Formula & Space group & Case & Functional & Remark & Result & expt. \\
\hline
TaS & I41md & - & PBEsol & - & electronic DOS in a window of about ±0.2 eV centered on the Fermi energy 0.478 states/eV per atom; average Fermi velocity 5.281 10⁵ m/s; ħω_p (directional average) 5.391 eV; ω$_p$ (basal plane) 5.959 eV; unscreened plasma frequency along c 4.022 eV; (ρλ)_avg over directions 10.49 10⁻¹⁶ Ω m² & - \\
InCu$_2$Rh & No. 123 & under uniaxial strain of -1.2% in the [001] direction & TM & - & electronic DOS in a window of about ±0.2 eV centered on the Fermi energy 0.271 states/eV per atom; average Fermi velocity 6.320 10⁵ m/s; elastic strain energy 0.946 meV atom⁻¹; stress along the uniaxial loading direction (positive for tension) -1.495 GPa & - \\
L11 NiCu & No. 166 & - & PBEsol+SOC & - & electronic DOS in a window of about ±0.2 eV centered on the Fermi energy 0.910 states/eV per atom; largest local spin magnetic moment μ$_{spin}$ 0.001 Bohr magnetons & - \\
Ir$_3$Cr & No. 221 & - & HSE06 & doubtful & electronic DOS in a window of about ±0.2 eV centered on the Fermi energy 0.505 states/eV per atom; spin polarization ratio near the Fermi energy 38.07 %; largest local spin magnetic moment μ$_{spin}$ 3.008 Bohr magnetons & - \\
Sn$_2$AlMgBa & No. 119 & - & TPSS & - & electronic DOS in a window of about ±0.2 eV centered on the Fermi energy 0.397 states/eV per atom & - \\
ZnPt$_2$Ba$_2$ & No. 166 & using the Ba$_2$Rh$_2$Zn cell parameters & rMS-RPBEl & - & electronic DOS in a window of about ±0.2 eV centered on the Fermi energy 0.505 states/eV per atom & - \\
Pd$_3$W & No. 139 & - & MN15-L & - & electronic DOS in a window of about ±0.2 eV centered on the Fermi energy 0.643 states/eV per atom; average Fermi velocity 4.124 10⁵ m/s & - \\
FeS & P4/nmm & -1% uniaxial strain along [100] & r2SCAN-L & - & electronic DOS in a window of about ±0.2 eV centered on the Fermi energy 0.490 states/eV per atom; average Fermi velocity 3.253 10⁵ m/s & - \\
AlMoNbW & No. 99 & - & HSE06 & - & electronic DOS in a window of about ±0.2 eV centered on the Fermi energy 0.529 states/eV per atom & - \\
Ge$_5$Si$_2$C & No. 156 & uniaxial [11$\bar{2}$0] strain of +1.5%, laterally clamped & SCAN & - & electronic DOS in a window of about ±0.2 eV centered on the Fermi energy 0.065 states/eV per atom & - \\
Ga$_2$InBSb$_4$ & No. 6 & +2% equibiaxial strain in (001) & MS-B86bl & doubtful: the average over energy may be far from the value at the Fermi level itself, and can even change the other way & electronic DOS in a window of about ±0.2 eV centered on the Fermi energy 0.059 states/eV per atom & - \\
Al$_5$PtCo$_4$ & No. 123 & +1.12% shear deformation between [110] and [001] & TASK & - & electronic DOS in a window of about ±0.2 eV centered on the Fermi energy 0.270 states/eV per atom & - \\
Hf3Sn & P63/mmc & - & PBEsol & - & electronic DOS in a window of about ±0.2 eV centered on the Fermi energy 0.737 states/eV per atom & - \\
PtLaGe & No. 194 & - & HSE03+SOC & - & electronic DOS in a window of about ±0.2 eV centered on the Fermi energy 0.820 states/eV per atom & - \\
Al$_4$MgAgLa & No. 123 & using the LaAgMgIn$_4$ cell parameters & HSE12s & - & electronic DOS in a window of about ±0.2 eV centered on the Fermi energy 0.422 states/eV per atom & - \\
Ge$_3$C & No. 160 & under uniaxial strain of -1.5% in the [11$\bar{2}$0] direction & HISS & - & electronic DOS in a window of about ±0.2 eV centered on the Fermi energy 0.052 states/eV per atom & - \\
Hf$_3$Te$_2$ & No. 139 & - & r2SCAN & - & electronic DOS in a window of about ±0.2 eV centered on the Fermi energy 0.425 states/eV per atom & - \\
IrGe & No. 62 & - & rSCAN & - & electronic DOS in a window of about ±0.2 eV centered on the Fermi energy 0.513 states/eV per atom & - \\
Hf4N3 & I4/mmm & on the lattice of Nb4N3 & MS2 & - & electronic DOS in a window of about ±0.2 eV centered on the Fermi energy 0.438 states/eV per atom & - \\
ZrNb5 & Cmmm & - & HSE06 & - & electronic DOS in a window of about ±0.2 eV centered on the Fermi energy 1.238 states/eV per atom & - \\
La2Pd2PAsO2 & P4mm & - & HSE06 & - & electronic DOS in a window of about ±0.2 eV centered on the Fermi energy 0.278 states/eV per atom & - \\
MgAg4Zn2Ga & P4/mmm & on the lattice of MgPd4Zn2Ga & r2SCAN & - & electronic DOS in a window of about ±0.2 eV centered on the Fermi energy 0.220 states/eV per atom & - \\
HfZrB2 & Amm2 & - & LDA & - & electronic DOS in a window of about ±0.2 eV centered on the Fermi energy 0.681 states/eV per atom; average Fermi velocity 3.746 10⁵ m/s & - \\
Ga$_3$ZnLa & No. 107 & - & PBEsol & - & electronic DOS in a window of about ±0.2 eV centered on the Fermi energy 0.252 states/eV per atom; isotropic shear modulus μ (Hill approximation) 38.03 GPa; E$_{VRH}$ 98.32 GPa; second-order elastic constant C$_{11}$ 111.9 GPa; second-order elastic constant C$_{12}$ 51.72 GPa; second-order elastic constant C$_{13}$ 67.34 GPa & - \\
Ni$_4$YGe & No. 65 & - & PBEsol & - & electronic DOS in a window of about ±0.2 eV centered on the Fermi energy 0.655 states/eV per atom; isotropic shear modulus μ (Hill approximation) 74.19 GPa; E$_{VRH}$ 193.6 GPa; Poisson's ratio (Voigt–Reuss–Hill average) 0.304; isotropic aggregate V$_P$ 5.705 km s⁻¹; v$_t$ (polycrystal) 3.025 km s⁻¹ & - \\
W2N & P63/mmc & +4.5% biaxial strain in the (10-10) plane, other dimensions held & PBEsol & - & electronic DOS in a window of about ±0.2 eV centered on the Fermi energy 0.620 states/eV per atom; elastic strain energy 116.6 meV atom⁻¹; direction-averaged in-plane stress σ$_{ip}$ (positive for tension) 31.08 GPa & - \\
CuCo$_2$Nb$_3$ & No. 164 & under uniaxial strain of -2% in the [11$\bar{2}$0] direction & HISS & - & electronic DOS in a window of about ±0.2 eV centered on the Fermi energy 0.486 states/eV per atom; elastic strain energy 4.892 meV atom⁻¹; stress along the uniaxial loading direction (positive for tension) -5.534 GPa & - \\
hexagonal close-packed titanium & - & +1.8% shear deformation between [0001] and [11$\bar{2}$0] & PBEsol & - & electronic DOS in a window of about ±0.2 eV centered on the Fermi energy 1.135 states/eV per atom; average Fermi velocity 2.650 10⁵ m/s; ħω_p (directional average) 3.939 eV; (ρλ)_avg over directions 11.19 10⁻¹⁶ Ω m²; elastic strain energy 0.818 meV atom⁻¹; shearing stress 0.806 GPa & unstrained Ti (P63/mmc): plasma energy = 2.52 eV (Drude fit by eye to infrared optical constants) \\
AlAuZnCa & No. 36 & - & optB88-vdW & - & electronic DOS in a window of about ±0.2 eV centered on the Fermi energy 0.405 states/eV per atom & - \\
YHfZr2N & P4/mmm & on the lattice of ScHfZr2N & LDA & - & electronic DOS in a window of about ±0.2 eV centered on the Fermi energy 0.956 states/eV per atom & - \\
CuGeAsSe & R3m & - & HSE06 & - & electronic DOS in a window of about ±0.2 eV centered on the Fermi energy 0.032 states/eV per atom & - \\
PtTa$_3$N & No. 47 & using the V$_3$PtN cell parameters & MS-PBEl & - & electronic DOS in a window of about ±0.2 eV centered on the Fermi energy 0.581 states/eV per atom & - \\